DFT results

Within r2SCAN, V4InAlC2 [P-6m2] (at 6 GPa) is found to have a unit-cell parameter a of 2.919 Å, a c lattice constant of 13.19 Å, a density ρ of 6.306 g/cm3, an average nearest-neighbor distance ⟨dNN⟩ of 2.199 Å, a smallest first-neighbour distance of carbon of 2.001 Å and a maximum first-shell bond length around carbon of 2.014 Å.

Within r²SCAN+D3(BJ), C4H4S2 [P21] (remark: doubtful) is found to have an electron effective mass m* of 5.40 m0.

CrNi3Se2S2 [Cmm2] was studied in PBEsol (remark: without LO-TO splitting), where its highest Γ-point phonon frequency equals 448 cm⁻¹.

LiYTi2O6 [R3] (in the unit cell of LiScTi2O6) was studied in r2SCAN (remark: doubtful), where its hole effective mass mh* harmonically averaged over directions equals 2.856 m0.

Within PET-OMat-S (machine-learned potential), Cr3Se4 [P-1] (remark: doubtful) is found to have an incompressibility of 52 GPa.

tetragonal Nb5Ge3 (+0.5% (100) biaxial strain) was studied in PET-MAD-S 1.6 (machine-learned potential), where its volume per atom equals 17.0 Å3/atom.

Within optPBE-vdW, Ta3Ru [P4/mmm] is found to have a theoretical band-gap energy of 0.00 eV.

When Nb0.3Mo0.7 (alloy, bcc, Im-3m) is measured, the Debye temperature is 442 K (calorimetric). Nb3Mo7 [C2/m] was studied in PET-MAD-S 1.6 (machine-learned potential), where its Hill-averaged shear modulus GH equals 73.90 GPa, its Young's modulus E in the Hill approximation equals 191.9 GPa, its Poisson's ratio (Hill) equals 0.298, its longitudinal wave velocity of the polycrystalline aggregate equals 5.160 km s⁻¹, its aggregate shear-wave velocity VS equals 2.766 km s⁻¹ and its Debye temperature ΘD from the average sound velocity equals 362.4 K.

Within PBEsol, Al5N3As2 [I4/mmm] (remark: doubtful) is found to have an index of refraction n for 589 nm light of 3.400 and an optical extinction coefficient at a wavelength of 193 nm of 1.889.

Zr2GeC MAX phase was studied in PBEsol, where its incompressibility equals 155 GPa.

MgBeHg2Te4 [P3m1] was studied in r2SCAN, where its single-crystal elastic constant C13 equals 27.35 GPa, its single-crystal elastic constant C33 equals 86.80 GPa, its single-crystal elastic constant C44 equals 12.92 GPa, its Poisson's ratio (Hill) equals 0.339, its longitudinal wave velocity of the polycrystalline aggregate equals 3.182 km s⁻¹ and its aggregate shear-wave velocity VS equals 1.570 km s⁻¹.

When unstrained Al2Se3 (α) is measured, the band gap is 3.1 eV. aluminum selenide [Pna21] (+1.6% uniaxial strain parallel to [100]) was studied in evGW0@r²SCAN, where its theoretical band-gap energy equals 2.04 eV.

C12H4Br4O2 [P21/c] (at 2 GPa) was studied in r²SCAN+D3(BJ), where its lowest Γ-point phonon frequency excluding acoustic modes (imaginary reported as negative) equals 42.32 cm⁻¹.

Within SCAN, RuAl2 [I4/mmm] (+0.75% biaxial strain in the (100) plane) is found to have an energy difference ΔE with respect to the unstrained lattice of 1.342 meV atom⁻¹ and an average in-plane normal stress (+ tensile, − compressive) of 2.662 GPa.

SrBi2TiO6 [R3] was studied in HSE06, where its electron effective mass m* equals 1.08 m0.

C2H10BN [P21/c] was studied in HSE06+D3, where its volume per atom equals 8.1 Å3/atom.

Experiment gives AgCd2GaS4 (Pmn21) a = 8.139, b = 6.939, c = 6.601 Å (293 K, diffraction, on the paper's own axes) and a density of 4.726 g/cm³ (orthorhombic, X-ray density). Within r2SCAN, wurtz-stannite AgCd2GaS4 is found to have a unit-cell parameter a of 8.176 Å, a cell parameter along the b axis of 6.928 Å, a c lattice constant of 6.635 Å, a density ρ of 4.690 g/cm3, an average nearest-neighbor distance ⟨dNN⟩ of 2.380 Å and a smallest first-neighbour distance of sulfur of 2.282 Å.

Experimentally, unstrained LaSeF (P63/mmc) has a = 4.217, c = 8.188 Å. lanthanum fluoride selenide [P63/mmc] (+1% (0001) biaxial strain) was studied in PBEsol, where its unit-cell parameter a equals 4.218 Å, its c lattice constant equals 8.057 Å, its density ρ equals 6.338 g/cm3, its average nearest-neighbor distance ⟨dNN⟩ equals 2.677 Å, its smallest first-neighbour distance of lanthanum equals 2.435 Å and its maximum first-shell bond length around lanthanum equals 2.435 Å.

Within r2SCAN, Bi2ScS4I [C2/m] is found to have a volume per atom of 26.9 Å3/atom.

Within MACE-MPA-0 (machine-learned potential), MgIrAgIn [P-43m] is found to have a ΔHf of -0.20 eV atom⁻¹.

Within v2-sregTM, WFe5 [P-62m] (remark: doubtful) is found to have a density of states within about 0.2 eV of the Fermi energy of 1.157 states/eV per atom.

Within r²SCAN+D3(BJ), ZnSc2Se4 [R3m] is found to have a volume per atom of 25.1 Å3/atom.

Pb2NbSnO6 [P4/mmm] was studied in HSE06 (remark: doubtful: it includes the strain energy of another functional's geometry), where its ΔHf equals -1.68 eV atom⁻¹.

CoIn3 [P42/mnm] (+1.6% (100) biaxial strain) was studied in LDA, where its density of states within about 0.4 eV of the Fermi energy equals 0.502 states/eV per atom.

Ru3PtGa4 [R-3m] was studied in optB86b-vdW, where its theoretical band-gap energy equals 0.00 eV.

Experiment gives SnBr2 (Pnma) a formation enthalpy of -63.6 kcal/mol (single crystal, 298 K). Within PET-MAD-S 1.6 (machine-learned potential), tin(II) bromide [P-3m1] (remark: doubtful: it includes the strain energy of another functional's geometry) is found to have a ΔHf of -0.91 eV atom⁻¹.

PbMn2F6 [P-31m] (AFM, alternating (0001) planes) was studied in PBEsol, where its largest atomic spin magnetic moment equals 4.538 μB and its energy referenced to the solution from a ferromagnetic initial guess equals -2.15 meV per Mn atom.

LiH3NI [P21] was studied in LDA (remark: doubtful), where its hole effective mass mh* harmonically averaged over directions equals 1.026 m0.

Ru2NiCu2Al5 [Cm] was studied in r2SCAN, where its ΔHf equals -0.39 eV atom⁻¹.

Within optB88-vdW, CdSnCl6 [R-3] is found to have an incompressibility of 34 GPa.

CoPtNi2Cu4 [I4mm] was studied in optB88-vdW, where its density of states within about 0.2 eV of the Fermi energy equals 1.155 states/eV per atom, its spin polarisation in the vicinity of the Fermi level equals -60.93 % and its largest atomic spin magnetic moment equals 1.608 μB.

Tl2BaCd2Se4 [C2/m] was studied in PBEsol, where its volume per atom equals 30.4 Å3/atom.